Computed values

Crystal, Symmetry, Theory, ΔH_f [eV atom⁻¹], experiment
NdFeO3, Pnma, HSEsol, -2.77, formation enthalpy -1360 kJ/mol (compiled experimental thermochemistry)
spinel MnCr2S4, "Fd-3m, no. 227", optB88-vdW, -0.82, -